Simulation summary

Formula	Space group	Method	Volume [Å3/atom]	measured
monoclinic Mg5Cu2O7 (magnesium copper oxide)	C2/m	PBEsol	9	-
AlCl3	R-3	LDA	21	AlCl3 (C2/m): volume 22.09 Å³/atom (diffraction)